Computed values

| formula | symmetry | system | method | remark | result | experiment |
|---|---|---|---|---|---|---|
| monoclinic KTh<sub>2</sub>C<sub>2</sub>Te<sub>2</sub> | C2/m, no. 12 | (112) facet | r2SCAN+rVV10 | - | WF 3.34 eV | - |
| macedonite (PbTiO<sub>3</sub>) | - | (100) facet | r2SCAN+rVV10 | - | surface energy 1.05 J/m^2 | - |
| monoclinic Li<sub>3</sub>InCl<sub>6</sub> | - | - | HSE06 | - | calculated direct band gap 4.92 eV | - |
| rhombohedral GaRhF<sub>6</sub> (gallium rhodium fluoride) | R-3, no. 148 | - | r2SCAN | - | formation enthalpy -2.33 eV/atom | - |
| mixed H/I-terminated Ge(111) (H:I = 2:1) | - | - | PBEsol | - | grafting reaction energy -0.286 eV per site | - |
| hexagonal ZrMnAs (zirconium manganese arsenide) | P-62m, no. 189 | - | r2SCAN | - | E<sub>form</sub> of the lowest-energy stoichiometric antisite pair 1.75 eV | - |
| cubic intermetallic Fe<sub>2</sub>VAl | Fm-3m, no. 225 | - | r2SCAN | - | magnetization M 0.00 μ_B/atom | - |
| BaCu4Se3 | P4/mmm | - | r2SCAN | - | magnetization M 0.00 μ_B/atom | - |
| matlockite (PbClF) | - | - | HSE06+D3 | - | calculated electronic band gap 4.55 eV | band gap = 5.2 eV (single crystal, reflection spectroscopy) |
| GeO2, doped with 10^16.7 cm⁻³ Al, grown at 1200 °C with anion share 0.9 and 10^0 bar of hydrogen, annealed at 1000 °C | - | - | VASP (PBEsol) | hydrogen from H2 or its compound with the anion, whichever gives it the lower chemical potential | acceptor ionisation energy 0.112 eV | - |
| cubic LiGaO<sub>2</sub> (lithium gallium oxide) | Fd-3m, no. 227 | - | r2SCAN | - | V/N 8.8 Å^3/atom | LiGaO2 (Pna21): volume = 10.75 Å³/atom (diffraction) |
| tetragonal ZnS<sub>2</sub> (zinc sulfide) | P-42<sub>1</sub>m, no. 113 | - | r2SCAN | - | V/N 21.4 Å^3/atom | - |
| monoclinic Sn<sub>2</sub>WO<sub>5</sub> (tin tungsten oxide) | C2/m, no. 12 | - | r2SCAN+rVV10 | - | ρ<sub>calc</sub> 6.47 g/cm^3; ΔE vs. competing phases 96 meV/atom; cohesive energy E<sub>c</sub> 5.52 eV/atom | - |
| tetragonal Nd<sub>2</sub>O<sub>2</sub>Se | I4/mmm, no. 139 | - | r2SCAN | 4f moments left out | magnetization M 0.00 μ_B/atom | - |
| trigonal intermetallic MgAu<sub>8</sub> | P-31m, no. 162 | (2-1-11) facet | r2SCAN | - | WF 4.93 eV | - |
| triclinic CuPt<sub>6</sub>S<sub>14</sub> (copper platinum sulfide) | P-1, no. 2 | - | r2SCAN | the magnetic order is undecided | magnetization M 0.05 μ_B/atom | - |
| monoclinic PbZr<sub>3</sub>Si<sub>4</sub>O<sub>16</sub> | Cm, no. 8 | - | r2SCAN+rVV10 | - | formation enthalpy -3.10 eV/atom | - |
| cubic intermetallic BaAl<sub>2</sub> | Fd-3m, no. 227 | (111) facet | PBE | - | WF 1.74 eV | - |
| Si defect model 099352 (atoms added: 1 O and 1 H, atoms removed: 1 Si, net charge: −1) | - | - | Our DFT code (PBEsol) | - | energy change from the start -0.98 eV | - |
| orthorhombic IrPTe | Pca2<sub>1</sub>, no. 29 | - | HSE06+D3 | - | calculated electronic band gap 1.30 eV | - |
| RhTe | R-3m | (0001) surface | PET-MAD, on a structure that it relaxed and DFT didn't | - | E<sub>ads</sub>(H) (MLIP relaxation and energy) 0.32 eV; adsorption energy E<sub>ads</sub> of CO (structure optimized and energy computed with a machine-learning interatomic potential) -0.04 eV; MLP-predicted E<sub>ad</sub> of H minus that of CO on the MLP-relaxed structure 0.36 eV | - |
| CuGaSe2, doped with 10^20.7 cm⁻³ Zn, grown at 650 °C with anion share 1 and copper share 0.75 and 10^0 bar of hydrogen | - | - | VASP (PBEsol) | - | acceptor ionisation energy 0.0408 eV; chemical potential excess over saturation -0.206 eV | - |
| orthorhombic intermetallic MgCuAl | Imma, no. 74 | - | r2SCAN | - | V/N 15.5 Å^3/atom | - |
| orthorhombic intermetallic Lu<sub>2</sub>Pt | Pnma, no. 62 | - | r2SCAN | - | formation enthalpy -1.05 eV/atom | - |